compound & space group & system & method & remark & result & experiment \\
\hline
ZrSiC2 (11-20) & R3m & 6.6 Å film & DFT (r2SCAN) & - & average nearest-neighbor distance ⟨dNN⟩ 1.923 Å; slab thickness between the outermost nuclei 5.336 Å; min. internuclear distance 1.815 Å & - \\
Ga2NAs & - & (11-20) surface slab, about 7 Å thick (on the ordered crystal's own axes), with Sb for the outermost As & DFT (PBEsol) & - & E_vac − E_CBM 4.18 eV & - \\
Ta2NbN3 (tantalum niobium nitride) & R32 & neutral missing nitrogen atom (v_N), 24-atom cell, from the pure elements & DFT (LDA) & - & energy of formation 5.38 eV & - \\
HfZrN2Cl2 & - & substitutional tellurium on the chlorine site (Te_Cl) (next to 3 Hf and 3 N) in a sheet, 1 in 8 & DFT (PBE) & - & total spin magnetic moment of the cell 1 Bohr magnetons; maximum local spin moment 0.740 Bohr magnetons & - \\
AuGaTe2 (gold gallium telluride) & R3m & (11-20) facet, 4.4 Å film & DFT (PBEsol) & - & E_vac − E_CBM 3.91 eV & - \\
CrB-type YSi (100) & Cmcm & 8.6 Å film & DFT (PBE) & - & average nearest-neighbor distance ⟨dNN⟩ 2.698 Å; slab thickness between the outermost nuclei 6.411 Å; min. internuclear distance 2.406 Å & - \\
BaMoS3 (barium molybdenum sulfide) & P63/mmc & - & DFT (PBEsol) & - & mean density of states in a window of roughly ±0.2 eV centred on EF 0.415 states/eV per atom; spin polarization near the Fermi level 66.60 %; maximum local spin moment 0.846 Bohr magnetons & - \\
YBi2SbS6 & Cm & sheet, 1 layer & vdW-DF-cx & - & theoretical energy gap 1.13 eV & - \\
WSiGe & Cmmm & substitutional antimony on the silicon site (Sb_Si), 1 in 12 & DFT (LDA) & - & mean density of states in a window of roughly ±0.4 eV centred on EF 0.213 states/eV per atom & - \\
ordered Hf0.75Zr0.25C & Pmmm & substitutional sodium on the zirconium site (Na_Zr), 1 in 4 & DFT (r2SCAN) & - & mean density of states in a window of roughly ±0.4 eV centred on EF 0.245 states/eV per atom & - \\
Mn2O3 & Ia-3 & neutral Cu interstitial, 40-atom cell, Mn-rich & BLYP & doubtful: it includes the strain energy of another functional's geometry & energy of formation 3.86 eV & - \\
WMoS2Te2 & P3m1 & neutral missing molybdenum atom (v_Mo), 24-atom cell & PBE+D3(BJ) & doubtful & total spin magnetic moment of the cell 0.221 Bohr magnetons; maximum local spin moment 0.040 Bohr magnetons & - \\
Ga3P2Sb (11-20) & P3m1 & 7.9 Å film & DFT (PBE) & doubtful: it includes the strain energy of another functional's geometry & E_surf 0.46 J/m² & - \\
intermetallic TaW6Mo & R-3m & - & DFT (r2SCAN) & - & mean density of states in a window of roughly ±0.4 eV centred on EF 0.362 states/eV per atom & - \\
zinc-blende BN (110) & - & 11.5 Å film & HSE06@PBE & - & E_vac − E_CBM 3.64 eV & BN (cubic, F-43m): electron affinity = -0.3 eV \\
TaNbC2 & C2/m & - & PET-MAD-S 1.6 (machine-learned potential) & - & incompressibility 234 GPa & - \\
WSTe & R3m & 2D sheet, 2 layers & vdW-DF & doubtful & E_vac − E_CBM 3.05 eV & - \\
Cs8Mg4Sb3AsI4 & P1 & - & DFT (LDA) & - & heat of formation -0.93 eV atom⁻¹ & - \\
L10 MnGa (101) & P4/mmm & 8.7 Å film & DFT (PBE) & - & net magnetic moment μ 1.40 Bohr magnetons per atom & - \\
GaP (gallium phosphide) & - & - & DFT (LDA) & - & V/N 19.7 Å³/atom & volume = 20.24 Å³/atom (diffraction) \\
CuSe & P4/nmm & - & revPBE+D3(BJ) & - & mean density of states in a window of roughly ±0.2 eV centred on EF 0.681 states/eV per atom & - \\
YCI & C2/m & - & PBE+D3(BJ) & - & V/N 23.8 Å³/atom & volume = 24.03 Å³/atom (diffraction) \\
FeNiSb2S2 & Pm & neutral missing iron atom (v_Fe), 24-atom cell & DFT (PBE) & - & mean density of states in a window of roughly ±0.4 eV centred on EF 0.521 states/eV per atom; spin polarization near the Fermi level -1.70 %; total spin magnetic moment of the cell 0.180 Bohr magnetons; maximum local spin moment 0.089 Bohr magnetons & - \\
intermetallic Ti2MoAl (110) & Fm-3m & 11.1 Å film & DFT (LDA) & - & workfunction 4.67 eV & - \\